When GaAl3Sb2As2 (C2) is calculated with r2SCAN+rVV10, the heat of formation is -0.4 eV atom⁻¹.

We ran r2SCAN+rVV10 on CsTaW6S14 (P-6) and found that its modulus of elasticity in shear is 21 GPa and its Young's modulus is 52 GPa.

When Bi2SeS2 (Pnma) is calculated with r2SCAN+rVV10, the B0 is 36 GPa.

When Sr2PbBi2Si3O12 (P-1) is calculated with r²SCAN, the high-frequency relative permittivity is 3.69, the lowest optical phonon frequency ω_opt(Γ) is 36 1/cm and the max. Gamma-point phonon frequency (incl. LO/TO splitting) is 1018 1/cm.

We ran r2SCAN+U on FeAuO3 (Pnma) and found that its heat of formation is -0.9 eV atom⁻¹.

We ran r2SCAN+U on Li9Mo13O24 (C2/m) and found that its modulus of elasticity in shear is 43 GPa and its Young's modulus is 112 GPa.

When FeIr3 (P63/mmc) (pH: 7) is calculated with a Pourbaix diagram (r2SCAN, with tabulated energies of ions and oxides), the Pourbaix decomposition energy at pH 7 and 1.23 V is 2.39 eV atom⁻¹, the dissolved plus gaseous atom fraction on an O- and H-free basis (pH = 7, E = 1.23 V) is 0.00 % and the volume ratio of oxygen-containing solid products to the parent phase at pH 7 and 1.23 V is 2.2.

We ran r2SCAN+rVV10 on CuAlSiTe4 (I-4) and found that its cell volume per atom is 28 Å³/atom.

When NaC (Immm) is calculated with r2SCAN+rVV10, the magnetization M is 0.0 μ_B/atom.

When a neutral vacant Ga site in Sc2AuGa (Fm-3m) (Ga-rich) is calculated with r²SCAN, the defect formation energy is 1.7 eV.

We ran r²SCAN on MgZnMo3O8 (P63mc) and found that its magnetization M is 0.0 μ_B/atom.

When KLiY2Ge2S6 (P-1) is calculated with the RPA on formation and cohesion (on r2SCAN's orbitals), the RPA-calculated E_form is -1.46 eV atom⁻¹.

We ran r²SCAN on ErPdSn (Pnma) and found that its cell volume per atom is 22 Å³/atom.

We ran QSGW with the vertex on rock-salt CaO and found that its quasiparticle band gap from QSGW including vertex corrections is 7.36 eV and its smallest direct gap in vertex-corrected quasiparticle self-consistent GW is 7.78 eV. Experimentally, it has a band gap of 6.9 eV (rocksalt) and a smallest direct gap of 6.88 eV (NaCl structure, 2 K, at X).

When a (11-20)-oriented surface of MgBe2(PO4)2 (R3) is calculated with r²SCAN, the surface formation energy is 0.9 J m⁻².

When SnGeO3 (R-3) is calculated with r2SCAN+rVV10, the magnetization M is 0.0 μ_B/atom.

We ran r²SCAN on a (100)-oriented surface of face-centered cubic Rh and found that its surface formation energy is 2.7 J m⁻².

We ran HSE on Hf2TiSnO8 (P2) and found that its calculated band-gap energy is 5.0 eV.

When a (010)-oriented surface of Ti2BN (Cmcm) is calculated with the study of adsorption in BEEF-vdW (on RPBE's structures), the σ_BEEF-vdW(ΔE_ads(H)) is 0.09 eV.

When Ba7Sr6Cd(O2)14 (P-1) is calculated with HSE, the calculated band-gap energy is 4.5 eV.

When HgCdBe3Se5 (P21) is calculated with r2SCAN+rVV10, the ρ is 5.82 g cm⁻³, the energy relative to the most stable decomposition products is 36 meV per atom and the crystal binding energy relative to isolated atoms is 3.44 eV atom⁻¹.

When Hf7O11N2 (P1) is calculated with HSE, the calculated Eg (direct) is 5.10 eV and the calculated Eg^SOC is 5.02 eV.

We ran r2SCAN+rVV10 on the (131) surface of Cs2Cd3S4 (Ccce) and found that its surface formation energy is 0.5 J m⁻².

When CsZr8Ga2Si4As2 (Cmmm) is calculated with r²SCAN, the ρ is 6.06 g cm⁻³, the energy relative to the most stable decomposition products is 1 meV per atom, the crystal binding energy relative to isolated atoms is 5.45 eV atom⁻¹ and the density of states at the Fermi energy is 0.30 per eV per atom.

We ran HSE on Sr5CaIr4O18 (P1) and found that its calculated band-gap energy is 2.2 eV.

When Be2Si2SbAs3 (C2) is calculated with HSE06 with spin-orbit coupling, the ΔEg (smallest vertical gap minus band gap, HSE06 with SOC) is 0.00 eV and the HSE06 energy gap without minus with spin-orbit interaction is 0.11 eV.

We ran r²SCAN on MgBeSiC2 (P3m1) and found that its B0 is 167 GPa.

When Zr(TeO3)2 (P21) is calculated with r²SCAN, the magnetization M is 0.0 μ_B/atom.

We ran r2SCAN+rVV10 on Ca5Te4S (R-3m) and found that its B0 is 45 GPa.

When AlS (P63/mmc) is calculated with r2SCAN+D4, the magnetization M is 0.0 μ_B/atom.

When BaCdS2 (Pnma) is calculated with r2SCAN+rVV10, the B0 is 47 GPa.

When PbCu2O4 (P4/mnc) is calculated with r2SCAN+U, the magnetization M is 0.0 μ_B/atom.